HSE06@PBE run on WSSe (P-6m2) finished: theoretical band-gap energy = 1.32 eV; vs experiment: WSSe (P3m1): optical gap = 1.84 eV (film, 1 layer, photoluminescence band centre)
PBE0 run on wurtzite HgS, lattice fixed to that of CdS finished: theoretical band-gap energy = 1.14 eV; vs experiment: unstrained HgS (red, P3121): band gap = 2.07 eV
DFT (r2SCAN) run on Mg2GeSnN4 (Pc, #7), -1% isotropic strain within the (001) plane finished: theoretical band-gap energy = 2.16 eV
HSE06@PBE run on 2H-WS2 (P6_3/mmc, #194), 0.5 GPa finished: theoretical band-gap energy = 1.42 eV; vs experiment: WS2 (2H, P63/mmc) at ambient pressure: band gap = 1.4 eV (bulk, indirect)
DFT (PBEsol) run on AgCu2Al (Fm-3m, #225) finished: theoretical band-gap energy = 0.00 eV
DFT (PBEsol) run on ordered Hf0.25Zr0.75Se2 (C2/m, #12), +5.4% shear, axes [100] and [010] finished: theoretical band-gap energy = 0.00 eV
DFT (PBEsol) run on ordered Si0.5Ge0.5 (C2/m, #12), under biaxial strain of +1.5% in the (100) plane, other dimensions fixed finished: theoretical band-gap energy = 0.35 eV; vs experiment: Si0.5Ge0.5 (alloy, amorphous): optical gap = 1.45 eV (film, hydrogenated a-Si,Ge:H, about 50 at.% Ge, glow discharge, Tauc plot)
PW91 run on IrSn2 (Fm-3m, #225) finished: theoretical band-gap energy = 0.00 eV; vs experiment: band gap = 0 eV (a metal, no gap)
PBE+D3(BJ) run on InGaSeTe (P-6m2), +1% biaxial strain in the (0001) plane finished: theoretical band-gap energy = 0.00 eV
DFT (LDA) run on CaMnPb2 (I-4m2, #119) finished: theoretical band-gap energy = 0.00 eV
PBE0@PBE run on LaBrCl2 (Pm, #6), uniaxial ε_[100] = +3%, ε⊥ = 0 finished: theoretical band-gap energy = 6.79 eV
DFT (r2SCAN) run on Ti2MnCo (P4/mmm, #123) finished: theoretical band-gap energy = 0.00 eV
r²SCAN+rVV10 run on LaPbAlNbO6 (P4_2/mmc, #131) finished: theoretical band-gap energy = 0.00 eV
HSE06@PBE run on LaYAl2O6 (P4/mmm, #123), 3 GPa finished: theoretical band-gap energy = 4.92 eV
DFT (PBEsol) run on Ni4InSi (P-6m2) finished: theoretical band-gap energy = 0.00 eV
PW91 run on alpha-Ga, uniaxial [010] strain of -1.6% finished: theoretical band-gap energy = 0.00 eV; vs experiment: unstrained Ga (Cmce): band gap = 0 eV (a metal, no gap)